First-principles data

Measurements on Al0.25Ga0.75N (alloy, amorphous) find an optical gap of 4.1 eV (film, from transmission cutoff near 300 nm, UV-visible transmission).
Q: What does PBE0@PBE give for AlGa3N4 (space group #8)?
A: The calculated band gap is 3.95 eV.

In the lab, Li2O (Fm-3m) shows a band gap of 8.0 eV.
Task: estimate the DFT (PBEsol) result for Li2O (space group #224).
Answer: calculated band gap 2.69 eV

Task: estimate the GW (G0W0@PBE) result for sinoite (Si2N2O) (+3.6% equibiaxial strain in (010), other strain components zero).
Answer: calculated band gap 6.35 eV

Task: estimate the AM05 result for BiCs3SbBr9 (space group #156).
Answer: calculated band gap 2.10 eV

Experiment gives unstrained BN (hexagonal, P63/mmc) a band gap of 6.4 eV (approximate).
Q: What does DFT-LDA give for w-BN (+3% equibiaxial strain in (0001), other strain components zero)?
A: The calculated band gap is 5.14 eV.

In the lab, RbBr (Fm-3m) at ambient pressure shows an optical gap of 6.6 eV (lowest absorption peak).
Q: What does LAK give for rock-salt RbBr (under 0.5 GPa)?
A: The calculated band gap is 4.90 eV.

Task: estimate the DFT-LDA result for Ti9ZrGe6 (space group #38) (under 3 GPa).
Answer: calculated band gap 0.00 eV

Q: What does PBE+D4 give for InGa2AlSe4 (space group P3m1) (-2% biaxial strain in the (0001) plane)?
A: The calculated band gap is 0.99 eV.

Task: estimate the GW (G0W0@PBE) result for SnGeSeTe (space group Pmn21) (+2% uniaxial strain along [001]).
Answer: calculated band gap 0.48 eV

Q: What does LDA (VWN) give for CdSnSe2 (space group R-3m)?
A: The calculated band gap is 0.00 eV.

Task: estimate the r2SCAN meta-GGA result for AlInO3 (space group #12).
Answer: calculated band gap 3.26 eV

Task: estimate the PBE0 result for ScCd2InO5 (space group P63/mmc).
Answer: calculated band gap 3.04 eV

Q: What does DFT (PBEsol) give for AlNbHfC (space group #186)?
A: The calculated band gap is 0.00 eV.

Task: estimate the HSE06 hybrid DFT result for Li3LaPBi (space group #156).
Answer: calculated band gap 0.37 eV

Q: What does DFT-LDA give for ReW (space group #156) (under 16 GPa)?
A: The calculated band gap is 0.00 eV.

Experimentally, unstrained CsI (Pm-3m) has a band gap of 6.2 eV.
Q: What does PBE+D3(BJ) give for NaCl-type CsI (+3% equibiaxial strain in (001), other strain components zero)?
A: The calculated band gap is 3.79 eV.

Q: What does PBE0@PBE give for AlNaCs2Cl6 (space group #225)?
A: The calculated band gap is 6.34 eV.

Q: What does r2SCAN meta-GGA give for a 2D slab of Sn3TiS8 (lattice fixed to that of ZrSn3S8)?
A: The calculated band gap is 0.90 eV.

Q: What does DFT (PBE) give for MgPbSSe (space group #25)?
A: The calculated band gap is 0.39 eV.

Q: What does revPBE+D3(BJ) give for GeSiO4 (space group #65) (-1% [100] uniaxial strain)?
A: The calculated band gap is 2.82 eV.

Task: estimate the DFT-LDA result for ZrMoN2 (space group P-3m1) (at 2.5 GPa).
Answer: calculated band gap 0.00 eV

Task: estimate the GW (G0W0@LDA) result for K3Cl2I (space group P-6m2) (at 6 GPa).
Answer: calculated band gap 5.51 eV

Task: estimate the GLLB-SC result for Zr2PbBaO6 (space group #123) (under 5 GPa).
Answer: calculated band gap 6.22 eV

Q: What does DFT-LDA give for Bi2Ag3SbTe6 (space group #164)?
A: The calculated band gap is 0.00 eV.

Q: What does HSE06 hybrid DFT give for InScO3 (space group #221)?
A: The calculated band gap is 0.00 eV.

Task: estimate the RPBE result for PbZnSSe (space group R3m).
Answer: calculated band gap 1.16 eV

Q: What does HSE06@PBE give for AlGa3P4 (space group #8)?
A: The calculated band gap is 2.27 eV.

Q: What does DFT (PBE) give for BiSe (space group #225) (under 1 GPa)?
A: The calculated band gap is 0.00 eV.

Task: estimate the DFT (PBEsol) result for LaYAl2O6 (space group R32).
Answer: calculated band gap 4.55 eV

Q: What does GLLB-SC give for Mo2W2S3Se5 (space group #156) (-3% equibiaxial strain in (0001), other strain components zero)?
A: The calculated band gap is 0.93 eV.

Task: estimate the HSE06@PBE result for Al5Ga3N8 (space group #156) (P3m1 ordering, 25% unlike pairs).
Answer: calculated band gap 4.25 eV

Task: estimate the PBE0 result for Ti4PdPt3Si4 (space group P-43m).
Answer: calculated band gap 2.29 eV